First-principles data

| Compound | Space group | Functional | Result | lab value |
|---|---|---|---|---|
| orthorhombic Bi₂I₄O₁₃ | P2₁2₁2₁, no. 19 | PBE | lattice parameter a 5.934 Å; lattice parameter b 12.524 Å; c-axis lattice parameter 17.234 Å | a = 5.683, b = 12.394, c = 16.849 Å (163 K, diffraction, on the paper's own axes) |
| A15 Mo3Ga | Pm-3n | LDA | lattice parameter a 4.879 Å | a = 4.943 Å (β-W type) |
| orthorhombic AlBO₄Pb | Pnma, no. 62 | PBE | lattice parameter a 7.161 Å; lattice parameter b 5.824 Å; c-axis lattice parameter 8.115 Å | a = 6.921, b = 5.713, c = 8.021 Å (295 K, powder neutron diffraction, on the paper's own axes) |
| Ce3Al | P63/mmc | MS2 | lattice parameter a 6.690 Å; c-axis lattice parameter 5.293 Å | a = 7, c = 5.42 Å (polycrystal, X-ray diffraction) |
| orthorhombic BaCuO₅Sm₂ | Pnma, no. 62 | HSEsol | lattice parameter a 12.248 Å; lattice parameter b 5.696 Å; c-axis lattice parameter 7.216 Å | a = 12.405, b = 5.744, c = 7.283 Å (diffraction, on the paper's own axes) |
| cubic Heusler GaMnNi₂ | - | vdW-DF-cx | lattice parameter a 5.732 Å | a = 5.825 Å (L2_1, 298 K) |
| FeB-type PtY | Pnma, no. 62 | r2SCAN+rVV10 | lattice parameter a 7.029 Å; lattice parameter b 4.481 Å; c-axis lattice parameter 5.532 Å | - |
| orthorhombic FeLa₄S₁₀Sb₂ | Pbcm, no. 57 | PBE+U | lattice parameter a 15.114 Å; lattice parameter b 7.692 Å; c-axis lattice parameter 13.408 Å | a = 15.066, b = 7.59, c = 13.341 Å (293 K, diffraction, on the paper's own axes) |